Computed values

| crystal | space group | case | functional | remark | highest optical phonon frequency at Γ [1/cm] | expt. |
|---|---|---|---|---|---|---|
| Mg2ZrTiO6 | I4/m, #87 | - | MACE-MPA-0 (machine-learned potential) | without LO-TO splitting | 885 | - |
| IrPd3Si4 | Pm, #6 | - | SevenNet-l3i5 (machine-learned potential) | without LO-TO splitting | 369 | - |
| GaInPSb | R3m | -0.8% uniaxial strain along [0001] | PET-MAD-S 1.6 (machine-learned potential) | without LO-TO splitting | 335 | - |
| SnGe3Si2N8 | Pm, #6 | - | PBE | without LO-TO splitting | 1001 | - |
| Mg3STe2 | P3m1 | - | PET-OMAD-S+D3(BJ) (machine-learned potential) | without LO-TO splitting | 365 | - |
| Rh3Cu | Pmmm, #47 | - | PET-OMat-S (machine-learned potential) | without LO-TO splitting | 235 | - |
| MgHgSeTe | P3m1 | on the lattice of CdHgSeTe | PET-MAD-S 1.6 (machine-learned potential) | without LO-TO splitting | 271 | - |
| InAl4BN6 | P3m1, #156 | - | SevenNet-0 (machine-learned potential) | without LO-TO splitting | 1115 | - |
| NaMoS3 | Pm-3m | at 6 GPa | MACE-MPA-0 (machine-learned potential) | without LO-TO splitting | 400 | - |
| TiN (titanium(III) nitride) | - | (001) biaxial strain, ε = +2.4% | SevenNet-l3i5 (machine-learned potential) | without LO-TO splitting | 522 | - |
| KCdCl3 (potassium trichlorocadmate) | Pm-3m, #221 | - | PBE | without LO-TO splitting | 233 | - |
| SiHfO4 | Cmmm, #65 | - | PBEsol | without LO-TO splitting | 853 | SiHfO4 (I41/amd): highest zone-centre phonon = 1018 cm⁻¹ (Raman spectroscopy) |
| SrZrPd2As2 | R3m, #160 | - | PET-OMat-S (machine-learned potential) | without LO-TO splitting | 226 | - |
| BaSrV2S6 | P-6m2, #187 | - | SevenNet-l3i5 (machine-learned potential) | without LO-TO splitting | 345 | - |
| Pb2SeTe | P3m1 | - | PBEsol | without LO-TO splitting | 124 | - |
| Si3Ge2Sn | P3m1, #156 | (0001) biaxial strain, ε = +0.5% | LDA | without LO-TO splitting | 472 | - |
| AgCuAl2 | P-6m2, #187 | under biaxial strain of -1.5% in the (0001) plane, other dimensions fixed | PBEsol | without LO-TO splitting | 304 | - |
| Sr2SbF | P4/mmm, #123 | - | PBEsol | without LO-TO splitting | 178 | - |
| MgZnO2 | P-6m2 | +0.8% uniaxial strain along [0001] | revPBE+D3(BJ) | without LO-TO splitting | 526 | - |
| SnO (tin(II) oxide) | - | atomically thin sheet, in-plane εxx = εyy = +1% | PBEsol | without LO-TO splitting | 513 | - |
| ω-molybdenum | - | - | PET-OMat-S (machine-learned potential) | without LO-TO splitting | 196 | - |
| MgGeSi2N4 | I-4 | - | PET-OMat-S (machine-learned potential) | without LO-TO splitting | 870 | - |
| KBaSnNbO6 | F-43m | - | MACE-MPA-0 (machine-learned potential) | without LO-TO splitting | 757 | - |
| InAlPSb | P3m1, #156 | - | PET-MAD-S 1.6 (machine-learned potential) | without LO-TO splitting | 401 | - |